At the DFT (PBEsol) level, the Hf_Y defect in Li1 Na1 S4 Y2 in C2/m, No. 12 (12.5% Hf) shows a calculated maximum gap around the Fermi energy of 1.878 eV and a calculated energy separation between the highest filled and lowest empty states of 0.000 eV.
At the DFT (PBE) level, the Se_As defect in Al2 As2 Ga1 P1 in I-4m2, No. 119 (25% Se) shows a calculated maximum gap around the Fermi energy of 1.241 eV and a calculated energy separation between the highest filled and lowest empty states of 0.000 eV.
According to HSE06 hybrid DFT, Mo1 S4 W1 in P-6m2, No. 187 has a calculated maximum gap around the Fermi energy of 1.387 eV and a calculated energy separation between the highest filled and lowest empty states of 1.387 eV. As measured, Mo1 S4 W1 (alloy, P63/mmc) has a band gap of 1.4 eV (photoluminescence at ambient conditions).
According to DFT (PBEsol), the neutral V_O defect (6-fold site) in Ba1 O6 Pb1 Zr2 in Amm2, No. 38 (30-atom cell) has a calculated maximum gap around the Fermi energy of 2.771 eV.
At the DFT (PBE) level, the Fe_Co defect in TiCoSb (titanium cobalt antimonide) in R3m, No. 160 (under -2% of biaxial strain in the (111) plane (on the ordered crystal's own axes), 25% Fe) (remark: doubtful: the moment doesn't fit the electron count, so bands are partly filled on this k-mesh) shows a calculated maximum gap around the Fermi energy of 0.628 eV and a calculated energy separation between the highest filled and lowest empty states of 0.000 eV.
According to DFT-LDA, the Ag_Sn defect (next to 5 S) in S3 Se1 Sn4 in Imm2, No. 44 (1 in 12) has a calculated maximum gap around the Fermi energy of 0.308 eV and a calculated energy separation between the highest filled and lowest empty states of 0.000 eV. When SnS0.75Se0.25 (alloy, orthorhombic, Pnma) is measured, the smallest direct gap is 1.2 eV (film, UV-Vis transmission).
At the PBE+D3 level, Ge2 N4 Si1 in P2_1/m, No. 11 shows a calculated maximum gap around the Fermi energy of 2.754 eV and a calculated energy separation between the highest filled and lowest empty states of 2.754 eV.
At the DFT (PBEsol) level, the S_N defect (site 2 of 2) in β-silicon nitride in P6_3/m, No. 176 (1 in 16) shows a calculated maximum gap around the Fermi energy of 2.404 eV and a calculated energy separation between the highest filled and lowest empty states of 0.000 eV. Experimentally, undoped Si3N4 (amorphous) has a band gap of 5.0 eV (298 K).
At the PBE+D3(BJ) level, S substituting for Cl in zinc-blende CuCl in F-43m (1 in 16) shows a calculated maximum gap around the Fermi energy of 0.551 eV and a calculated energy separation between the highest filled and lowest empty states of 0.000 eV. As measured, undoped CuCl (γ, F-43m) has a band gap of 3.39 eV.
At the DFT (PBE) level, C substituting for N in baddeleyite-type NbNO in P21/c (25% C) shows a calculated maximum gap around the Fermi energy of 0.789 eV and a calculated energy separation between the highest filled and lowest empty states of 0.000 eV. As measured, NbNO (P21/c) has a band gap of 2.1 eV (film).
At the HSE06@PBE level, the neutral V_Pb defect (3-fold site) in Pb3O4 (red lead) in P4_2/mbc, No. 135 (28-atom cell) shows a calculated maximum gap around the Fermi energy of 1.226 eV and a calculated energy separation between the highest filled and lowest empty states of 1.226 eV. Experimentally, Pb3O4 (P42/mbc) has a band gap of 2.1 eV (n-type).
At the HSE06@PBE level, the P_N defect in wurtzite boron nitride (1 in 24) shows a calculated maximum gap around the Fermi energy of 5.806 eV and a calculated energy separation between the highest filled and lowest empty states of 5.806 eV. In experiments on undoped BN (hexagonal, P63/mmc), the band gap is 5.97 eV (single crystal).
At the rev-vdW-DF2 level, the neutral V_Se defect (next to 3 Ge and 3 Sn) in Ge3 Se2 Sn1 Te2 in R3m, No. 160 (32-atom cell) shows a calculated maximum gap around the Fermi energy of 0.305 eV and a calculated energy separation between the highest filled and lowest empty states of 0.000 eV.
According to HSE06@PBE, the N_O defect (next to 4 Al) in Al4 O8 Sn1 in C2/m, No. 12 (1 in 24) has a calculated maximum gap around the Fermi energy of 2.860 eV, a calculated energy separation between the highest filled and lowest empty states of 1.970 eV, a M_tot per cell of 1 μ_B and a maximum local spin moment of 0.222 μ_B.
According to DFT (PBE), the neutral Ge_Si defect (site 2 of 2) in Ge1 N8 Si5 in I-4, No. 82 (28-atom cell) has a calculated maximum gap around the Fermi energy of 3.511 eV and a calculated energy separation between the highest filled and lowest empty states of 3.511 eV.
According to vdW-DF, the Al_Zn defect (site 3 of 3) in Mg1 O6 Zn5 in P-3m1, No. 164 (6.67% Al) has a calculated maximum gap around the Fermi energy of 1.317 eV and a calculated energy separation between the highest filled and lowest empty states of 0.000 eV.
At the DFT (PBEsol) level, a neutral Ga vacancy (site 2 of 2) in β-Ga2Se3 in Cc (30-atom cell) shows a calculated maximum gap around the Fermi energy of 0.956 eV and a calculated energy separation between the highest filled and lowest empty states of 0.000 eV. As measured, undoped Ga2Se3 (β, Cc) has a band gap of 2.04 eV (77 K, indirect, electroabsorption).
According to RPBE, the neutral V_Ga defect in α-gallium oxide in R-3c, No. 167 (40-atom cell) has a calculated maximum gap around the Fermi energy of 2.640 eV and a calculated energy separation between the highest filled and lowest empty states of 0.000 eV. As measured, undoped Ga2O3 (α, corundum, R-3c) has a band gap of 5.1 eV.
At the DFT (PBE) level, the Tl_Cd defect (next to 4 Se) in Cd1 S1 Se1 Zn1 in Cm, No. 8 (under +1.5% of biaxial strain in the (11-20) plane (on the ordered crystal's own axes), 25% Tl) shows a calculated maximum gap around the Fermi energy of 0.572 eV and a calculated energy separation between the highest filled and lowest empty states of 0.000 eV. When Cd0.5Zn0.5S0.5Se0.5 (wurtzite, P63mc) is measured, the band gap is 2.43 eV (film, 300 K, optical transmission).
At the HSEsol level, GaAlN2 in P3m1 shows a calculated maximum gap around the Fermi energy of 3.833 eV and a calculated energy separation between the highest filled and lowest empty states of 3.833 eV.
At the DFT (PBEsol) level, the neutral V_O defect (next to 4 Ti) in Hf3 N4 O6 Ti3 in Amm2, No. 38 (48-atom cell) shows a calculated maximum gap around the Fermi energy of 1.440 eV and a calculated energy separation between the highest filled and lowest empty states of 0.211 eV.
According to HSE06 hybrid DFT, the neutral Al_Sc defect (site 2 of 3) in Al1 N3 Sc2 in P2/m, No. 10 (24-atom cell) has a calculated maximum gap around the Fermi energy of 1.816 eV and a calculated energy separation between the highest filled and lowest empty states of 1.816 eV.
At the HSE06 hybrid DFT level, the neutral V_I defect in a sheet of MgI2 (magnesium iodide) (36-atom cell) shows a calculated maximum gap around the Fermi energy of 2.600 eV, a calculated energy separation between the highest filled and lowest empty states of 1.331 eV, a M_tot per cell of 1 μ_B and a maximum local spin moment of 0.032 μ_B.
According to PBEsol+D3(BJ), In substituting for Cd (site 2 of 2) in Mg2Cd2SeTe3 in Cm (25% In) has a calculated maximum gap around the Fermi energy of 0.587 eV and a calculated energy separation between the highest filled and lowest empty states of 0.000 eV.
According to DFT-LDA, a two-dimensional structure of Sb2Se3 (antimony selenide) has a calculated maximum gap around the Fermi energy of 0.672 eV and a calculated energy separation between the highest filled and lowest empty states of 0.672 eV.
At the PBE0 level, the neutral P_N defect in B2 N1 P1 in P3m1, No. 156 (36-atom cell) shows a calculated maximum gap around the Fermi energy of 1.889 eV and a calculated energy separation between the highest filled and lowest empty states of 1.889 eV.
At the HSE06@PBE level, Pb3 S1 Se1 Te1 in P3m1, No. 156 shows a calculated maximum gap around the Fermi energy of 0.887 eV and a calculated energy separation between the highest filled and lowest empty states of 0.887 eV.
According to r²SCAN0, the neutral Al_Ga defect (next to 3 As and 1 Sb) in Al3 As3 Ga2 Sb2 in P1, No. 1 (30-atom cell) has a calculated maximum gap around the Fermi energy of 2.133 eV and a calculated energy separation between the highest filled and lowest empty states of 2.133 eV.
At the DFT (PBEsol) level, Mg3ZnO4 in Pmm2 shows a calculated maximum gap around the Fermi energy of 1.786 eV and a calculated energy separation between the highest filled and lowest empty states of 1.786 eV.
According to HSE06 hybrid DFT, rock-salt magnesium telluride has a calculated maximum gap around the Fermi energy of 1.034 eV and a calculated energy separation between the highest filled and lowest empty states of 1.034 eV. As measured, MgTe (F-43m) has a band gap of 3.6 eV.
According to DFT-LDA, the Se_Cl defect in α-magnesium chloride in R-3m, No. 166 (under +2% of biaxial strain in the (0001) plane, 12.5% Se) has a calculated maximum gap around the Fermi energy of 3.359 eV and a calculated energy separation between the highest filled and lowest empty states of 0.000 eV. In the lab, undoped MgCl2 (R-3m) shows a band gap of 7.5 eV (estimated from Cl K X-ray emission and absorption spectra).
According to DFT (PBE), zinc-blende MgSe in F-43m has a calculated maximum gap around the Fermi energy of 2.798 eV and a calculated energy separation between the highest filled and lowest empty states of 2.798 eV. Experimentally, MgSe (F-43m) has a band gap of 4.05 eV (zinc blende, 300 K).